Simulation summary

non-SCC DFTB (tight binding) gives C3 Si5 (Cm, #8) a cell volume per atom of 14.3 Å3/atom.
When SnO2 (P42/mnm) is measured, the volume is 11.91 Å³/atom (diffraction). PET-OMat-S+D3(BJ) (machine-learned potential) predicts that tin dioxide (P6222, #180) has a cell volume per atom of 22.8 Å3/atom.